1. NaMnF3 in Pnma: revPBE+D3 length of lattice vector a 5.823 angstrom, b 8.095 angstrom, lattice parameter c 5.599 angstrom [expt.: a = 5.747, b = 8.004, c = 5.548 Å (diffraction, on the paper's own axes)]